ScAuGe (space group No. 186) by PET-OMat-S (machine-learned potential) -> volume per atom 19 A^3/atom; vs expt.: volume 18.34 Å³/atom (diffraction)
lithium antimonide (space group No. 225) by rSCAN -> volume per atom 18 A^3/atom; vs expt.: volume 17.75 Å³/atom (diffraction)
zinc-blende indium phosphide, at p = 6 GPa by PET-MAD-S 1.6+D3(BJ) (machine-learned potential) -> volume per atom 24 A^3/atom; vs expt.: InP (F-43m) at ambient pressure: volume 25.27 Å³/atom (diffraction)
LaRu2 (space group P6/mmm) by PW91 -> volume per atom 23 A^3/atom; vs expt.: LaRu2 (Fd-3m): volume 19.49 Å³/atom (diffraction)
CaMgGe (space group No. 216) by GGA-PBEsol -> volume per atom 25 A^3/atom
AlB2-type tantalum diboride (space group No. 191) by PET-OMAD-S (machine-learned potential) -> volume per atom 9 A^3/atom; vs expt.: volume 8.93 Å³/atom (diffraction)
Al₃P₂As (space group No. 156) by PET-OMAD-S (machine-learned potential) -> volume per atom 21 A^3/atom
WC-type zirconium monotelluride by GGA-PBEsol -> volume per atom 23 A^3/atom; vs expt.: volume 23.68 Å³/atom (diffraction)
zinc-blende CdSe (space group F-43m) by PET-MAD-S 1.6 (machine-learned potential) -> volume per atom 29 A^3/atom; vs expt.: CdSe (P63mc): volume 28.05 Å³/atom (diffraction)
inverse perovskite Sc₃InC by GGA-PBEsol -> volume per atom 18 A^3/atom
wurtzite beryllium oxide (space group No. 186), at p = 12 GPa by LDA -> volume per atom 6 A^3/atom; vs expt.: BeO (P63mc) at ambient pressure: volume 6.90 Å³/atom (diffraction)
cubic potassium bismuthide, at p = 0.5 GPa by MACE-MPA-0 (machine-learned potential) -> volume per atom 39 A^3/atom; vs expt.: K3Bi (P63/mmc) at ambient pressure: volume 45.17 Å³/atom (diffraction)
LaZn (space group Pm-3m) by LDA -> volume per atom 24 A^3/atom; vs expt.: volume 26.37 Å³/atom (diffraction)
trigonal magnesium bismuthide by GGA-PBEsol -> volume per atom 28 A^3/atom
MAX-phase Ti₂CGe, uniaxial strain ∥ [0001]: -0.75% by MACE-MPA-0 (machine-learned potential) -> volume per atom 13 A^3/atom
CuAl₄ (space group No. 139) by EAM (force field) -> volume per atom 16 A^3/atom